DFT results

## ZnMgSe₂, (112̄0)-oriented film, ca. 10 Å thick, outermost selenium exchanged for oxygen
HSE06@PBE results
E_vac − E_CBM: 3.34 eV

## rock-salt SrS (space group Fm-3m), (110) surface, 12.9 Å film
PBE0@PBE results
E_vac − E_CBM: 1.39 eV

## Ti2ZrNbO8 (space group C222)
r²SCAN results
magnetic moment: 0.08 Bohr magnetons per atom

## YCBr (space group C2/m, No. 12), nanosheet, layer count 1
r2SCAN+rVV10 results
electronic DOS in a window of about ±0.2 eV centered on the Fermi energy: 0.250 states/eV per atom

## FePTe₃ (space group C2/m, No. 12)
rev-vdW-DF2 results
a: 6.733 Å
b lattice parameter: 11.70 Å
unit cell dimension c: 6.554 Å
density: 6.414 g cm⁻³
mean nearest-neighbour distance: 2.480 Å
lattice angle β of the conventional cell: 109.5 °

## CsCl-type CuY, (110) face, 12.3 Å thick film
GGA-PBE results
mean nearest-neighbour distance: 2.915 Å
separation of the film's two opposite outermost atomic planes: 9.884 Å
shortest interatomic distance: 2.853 Å

## monoclinic Ag₂Te
GGA-PBE results
mean atomic volume: 23.4 Å^3/atom
lab value: volume = 22.61 Å³/atom (diffraction)

## MoWS₄, neutral W-on-Mo antisite defect (WMo) in a sheet, 36-atom supercell, elemental reference states
GGA-PBE results
formation energy: 0.19 eV

## Pd
DFT-LDA results
electronic DOS in a window of about ±0.4 eV centered on the Fermi energy: 1.618 states/eV per atom

## ZrHf₃O₈ (space group P4̄2m, No. 111), neutral Hf vacancy (VHf) (site 2 of 2), simulation box of 24 atoms
GGA-PBEsol results
calculated largest spacing between adjacent energy levels near the Fermi level: 3.160 eV
calculated energy of the lowest unoccupied state relative to the highest occupied state: 0.170 eV

## Sr₂OS (space group R3̄m, No. 166), (112̄0) face, 5.9 Å thick film
PBE0@PBE results
VBM depth below vacuum: 5.06 eV

## CoCuAl2 (space group P4/mmm), (110) surface, 6.1 Å film
GGA-PBEsol results
remark: doubtful
maximum atom-resolved spin moment: 0.202 μ_B

## orthorhombic OsB₂ (space group Pmmn, No. 59), substitutional Mn on the Os site (MnOs), 1/8 substitution
GGA-PBEsol results
a: 2.857 Å
b lattice parameter: 4.637 Å
unit cell dimension c: 4.036 Å
average distance from the dopant site to its 8 nearest neighbors: 2.136 Å
volume change per atom: -2.051 %

## VGaC₂ (space group R3m, No. 160), (112̄0) face, 8.2 Å thick film
GGA-PBEsol results
surface energy σ: 2.00 J/m^2

## Ge3Si4 (space group P1)
GFN1-xTB (tight binding) results
calculated largest spacing between adjacent energy levels near the Fermi level: 0.320 eV
calculated energy of the lowest unoccupied state relative to the highest occupied state: 0.320 eV

## In₂S₃ (space group R3̄c, No. 167), (0001) face, 8.7 Å thick film
DFT-LDA results
VBM depth below vacuum: 6.97 eV

## Al₂Ga₂InAs₅ (space group R3m, No. 160), (112̄0) face, 4.1 Å thick film
GGA-PBE results
remark: doubtful: it includes the strain energy of another functional's geometry
surface energy σ: 0.44 J/m^2

## LiBO2 (space group P21/c), neutral B vacancy, 32-atom cell, from the pure elements
GGA-PBEsol results
formation energy: 10.89 eV

## AlGaInP₃ (space group P3m1, No. 156), substitutional Sn on the In site (SnIn), 1/4 substitution
GGA-PBEsol results
remark: doubtful: it includes the strain energy of another functional's geometry
substitution energy: 1.02 eV

## 2H-WSSe (space group P63mc), sheet, 3 layers
GGA-PBE results
remark: doubtful
E_vac − E_CBM: 5.37 eV

## SiGe (space group Cm, No. 8), substitutional B on the Si site (BSi) (site 4 of 5), 1/15 substitution
PET-OMAD-S (machine-learned potential) results
substitution energy: 0.50 eV

## tetragonal HfO₂, (100) face, 10.8 Å thick film
GGA-PBE results
remark: doubtful: the cells may differ in a second way, such as a distortion that only some of them made, so their differences needn't come from the stated change
calculated Eg: 3.92 eV
lab value: bulk HfO2 (phase not stated): band gap = 5.55 eV

## MgBaSi (space group P4/nmm, No. 129), (100) face, 11.5 Å thick film
GGA-PBEsol results
electronic DOS in a window of about ±0.2 eV centered on the Fermi energy: 0.326 states/eV per atom

## lonsdaleite (C) (space group P63/mmc), (0001) surface, 10.4 Å film, hydrogen-capped
PBE+D3 results
VBM depth below vacuum: 3.14 eV